Task: estimate the HSE result for Cd5HgS3Te3 (space group Cm, no. 8).
Answer: average volume per atom 30.2 A^3/atom

Q: What does HSE give for Sc4GaC2Pb (space group P-6m2)?
A: The average volume per atom is 18.0 A^3/atom.

Q: What does r2SCAN+D3(BJ)-ATM give for C2H6Cd (space group P2_1/c, no. 14)?
A: The average volume per atom is 10.1 A^3/atom.
In the lab, it shows a volume of 11.16 Å³/atom (150 K, diffraction).

Q: What does PET-MAD-S 1.6 (machine-learned potential) give for CdGa4Sb4Se (space group R3m) (+0.8% biaxial strain in the (0001) plane)?
A: The average volume per atom is 29.3 A^3/atom.

Task: estimate the vdW-DF3-opt2 result for Al4In2N5Sb (space group P3m1, no. 156).
Answer: average volume per atom 14.7 A^3/atom

Q: What does PET-MAD-S 1.6 (machine-learned potential) give for GaAl4N2As3 (space group I-4m2)?
A: The average volume per atom is 16.9 A^3/atom.

Task: estimate the GGA-PBEsol result for Ga2PbSe2Te2 (space group Cccm, no. 66).
Answer: average volume per atom 28.5 A^3/atom

Q: What does MACE-MPA-0 (machine-learned potential) give for WPd2Pt (space group I4/mmm)?
A: The average volume per atom is 15.3 A^3/atom.